Calculated properties

1. RDP (rubidium dihydrogen phosphate) (I$\bar{4}$2d): B3LYP calculated smallest direct gap 7.32 eV
2. MnWO4 (P2/c): BLYP calculated smallest direct gap 1.44 eV
3. perovskite potassium nickel trifluoride: optB88-vdW calculated smallest direct gap 1.60 eV; vs observed: band gap = 6.2 eV (cubic perovskite, approximate value)
4. CsCl-type CsBr (Pm-3m), on the r2SCAN+rVV10 structure: r2SCANh calculated smallest direct gap 5.99 eV; vs observed: band gap = 7.3 eV
5. Li$_2$MoO$_6$Te (P2$_1$/c), on the r2SCAN structure: an optimally tuned hybrid with spin-orbit coupling calculated smallest direct gap 5.11 eV
6. ilmenite-type nickel(II) titanate: B3LYP calculated smallest direct gap 4.45 eV
7. B$_3$Ba$_5$FO$_9$ (Pnma), on the r2SCAN structure: G₀W₀@HSE06 calculated smallest direct gap 7.07 eV; vs observed: optical gap = 5.42 eV (orthorhombic, Sr5(BO3)3F type, single crystal, 80 K, optical absorption)
8. ISSc (Pmmn): r2SCANh calculated smallest direct gap 2.78 eV